Formula, Symmetry, System, experimental value, Theory, Volume [Å³ per atom]
cubic Laves phase YPt2, -, -, volume 18.34 Å³/atom (diffraction), r²SCAN, 18.6
In, I4/mmm, uniaxial [100] strain of +1.2%, unstrained In (I4/mmm): volume 25.49 Å³/atom (diffraction), LDA, 24.9
KLaS2, R-3m, +1.5% biaxial strain in the (0001) plane, "unstrained KLaS2 (R-3m): volume 28.79 Å³/atom (300 K, diffraction)", LDA, 27.8
GaP, -, "(001) biaxial strain, ε = -2.4%", unstrained GaP (F-43m): volume 20.24 Å³/atom (diffraction), PBEsol, 19.5
Li3Au, Fm-3m, -1.5% uniaxial strain along [001], unstrained Li3Au (Fm-3m): volume 15.64 Å³/atom (diffraction), SCAN, 14.8
γ-TiAl, P4/mmm, -, -, PET-MAD-S 1.6 (machine-learned potential), 16.1
Nb2CGa MAX phase, -, -, -, BLYP, 15.2
hcp Zn, P63/mmc, -, volume 15.21 Å³/atom (diffraction), MACE-MPA-0 (machine-learned potential), 15.2
ordered AlP0.5As0.5, P-4m2, "(001) biaxial strain, ε = +1%", -, PBE+D3(BJ), 21.7
fluorite-type PtGa2, -, "(110) biaxial strain, ε = -3%", unstrained PtGa2 (Fm-3m): volume 17.21 Å³/atom (diffraction), PET-MAD-S 1.6 (machine-learned potential), 17.2
RbKCl2, P4/mmm, -, -, PBEsol, 32.9
Cu3Au-type HfRh3, -, "(001) biaxial strain, ε = -3.6%", unstrained HfRh3 (Pm-3m): volume 14.96 Å³/atom (diffraction), r²SCAN, 14.5